Computed values

Formula	Space group	Method	Average DOS within approximately ±0.4 eV of the Fermi level [states/eV per atom]	Largest atomic spin magnetic moment [μB]	experiment
β-Fe2PO5	I41/amd	r²SCAN	0.136	3.900	Fe2PO5 (Pnma): ordered moment 4.22 μB (for Fe, the larger of two iron sites, at 12.1 K)